Q: What does DFT (PBE) give for PtNiGeSi (space group Pmn21)?
A: The total density of states (TDOS) at EF is 0.308 states/eV per atom.

Task: estimate the PBE+D3(BJ) result for an ultrathin sheet of SbGaSe2Te (space group R3m, rhombohedral) (layer count 2).
Answer: total density of states (TDOS) at EF 0.164 states/eV per atom

Task: estimate the DFT (PBE) result for ordered NiGe0.5Si0.5 (space group Pmc2_1, orthorhombic).
Answer: total density of states (TDOS) at EF 0.282 states/eV per atom

Q: What does WC give for Ni (space group Fm-3m)?
A: The total density of states (TDOS) at EF is 1.707 states/eV per atom, the average Fermi velocity is 2.902 10⁵ m/s, the spin polarization ratio near the Fermi energy is -79.53 % and the maximum spin magnetic moment on a single atom is 0.699 Bohr magnetons.
In experiments on it, the ordered moment is 0.6 μB (fcc, for Ni, 0 K, neutron diffraction).

Task: estimate the DFT (PBE) result for fluorite-type NiSi2.
Answer: total density of states (TDOS) at EF 0.299 states/eV per atom and average Fermi velocity 6.832 10⁵ m/s

Task: estimate the DFT (PBEsol) result for Co (space group Fm-3m, cubic).
Answer: total density of states (TDOS) at EF 1.264 states/eV per atom, average Fermi velocity 3.626 10⁵ m/s, spin polarization ratio near the Fermi energy -74.71 % and maximum spin magnetic moment on a single atom 1.670 Bohr magnetons
As measured, Co (cubic close-packed (fcc), nanocrystalline, Fm-3m) has an ordered moment of 1.8 μB (film, 21.6 nm, for Co, 300 K, SQUID magnetometry).

Q: What does DFT (PBEsol) give for γ-TiCu (100) (space group P4/nmm, tetragonal) (7.7-Å-thick slab)?
A: The total density of states (TDOS) at EF is 0.967 states/eV per atom.

Task: estimate the vdW-DF-C09 result for an ultrathin sheet of ordered Zr0.5Ti0.5Se2 (space group P2/m, monoclinic) (layer count 3).
Answer: total density of states (TDOS) at EF 0.143 states/eV per atom

Q: What does revPBE give for a (010)-oriented film of CaZrSi2 (thickness: approx. 8 Å, indexing: ordered cell, substitution: La for outermost Ca) (remark: doubtful)?
A: The total density of states (TDOS) at EF is 0.872 states/eV per atom.

Q: What does DFT (LDA) give for AgSe (010) (space group C2/c, monoclinic) (4.1-Å-thick slab)?
A: The total density of states (TDOS) at EF is 1.053 states/eV per atom.

Task: estimate the DFT (r2SCAN) result for a (010) film of TaTiSi2 (about 10 Å thick (on the ordered crystal's own axes)).
Answer: total density of states (TDOS) at EF 0.412 states/eV per atom

Task: estimate the AM05 result for bcc W (111) (15.6-Å-thick slab).
Answer: total density of states (TDOS) at EF 0.426 states/eV per atom

Q: What does DFT (PBEsol) give for Si2CGe (11-20) (space group R3m, rhombohedral) (6.7-Å-thick slab) (remark: doubtful: the cells may differ in a second way, such as a distortion that only some of them made, so their differences needn't come from the stated change)?
A: The total density of states (TDOS) at EF is 0.321 states/eV per atom.

Q: What does DFT (LDA) give for an ultrathin sheet of ordered W0.5Mo0.5Te2 (space group Pmn2_1, orthorhombic) (1 ML)?
A: The total density of states (TDOS) at EF is 0.185 states/eV per atom.

Task: estimate the WC result for the (11-20) surface of GaAl7 (space group R-3m) (5.5 Å film).
Answer: total density of states (TDOS) at EF 0.384 states/eV per atom

Task: estimate the DFT (PBEsol) result for Hf2CoNi3Si4 (space group Cm).
Answer: total density of states (TDOS) at EF 0.716 states/eV per atom